PtNi2Al3 [Cmmm], (100) surface, 6.2 Å film / GGA-PBEsol / mean nearest-neighbour distance 2.473 Å / film thickness measured between the outermost atomic centers 4.376 Å / minimum distance between any two atoms 2.417 Å
zirconium tin selenide (ZrSnSe4), sheet / GGA-PBEsol / unit-cell parameter a 3.740 Å / b lattice parameter 6.634 Å / mean nearest-neighbour distance 2.680 Å / out-of-plane distance between the outermost atoms 3.185 Å / average bond length from Zr to its 6 closest atoms 2.688 Å
HfCoNiSi2 [I-4m2], (100) surface, 7.5 Å film / GGA-PBEsol (remark: doubtful: it includes the strain energy of another functional's geometry) / E_surf 2.6 J m⁻²
orthorhombic RuB2 / r²SCAN / volume 9 Å³ per atom; vs expt.: volume 8.97 Å³/atom (diffraction)
Ba2Sr2BiSb [Imm2] / GGA-PBEsol / calculated density 5.413 g/cc / mean nearest-neighbour distance 3.459 Å / unit-cell parameter a 5.079 Å / b lattice parameter 5.155 Å / lattice parameter c 18.29 Å / average bond length from Ba to its 5 closest atoms 3.611 Å
half-Heusler NiMnSb / GGA-PBEsol / computed bandgap energy 0.0 eV; vs expt.: band gap 0 eV (C1_b half-Heusler, metallic, no gap)
RuAl2 [I4/mmm], (110) surface, 4.4 Å film / GGA-PBEsol / computed bandgap energy 0.0 eV; vs expt.: bulk RuAl2 (Fddd): band gap 0.3 eV (polycrystal, 95% dense, Arrhenius fit of resistivity above 500 K)
TaNb2 [Fmmm] / GGA-PBE / formation energy 0.0 eV per atom
B2 TiRu(1 1 0) slab, 10.9 Å film / GGA-PBEsol (remark: doubtful: it includes the strain energy of another functional's geometry) / E_surf 2.9 J m⁻²
ordered AlAs0.5Sb0.5(0 1 0) slab [Cm, no. 8], 7.9 Å film / LDA / work function φ 4.5 eV
Ge2SiC [P-4m2, no. 115], Al_Si, 1 in 8 / r²SCAN / substitution energy 0.8 eV
gallium aluminum arsenide (GaAl2As3) [P3m1, no. 156], (11-20) surface, 4.0 Å film / r²SCAN / E_surf 0.7 J m⁻²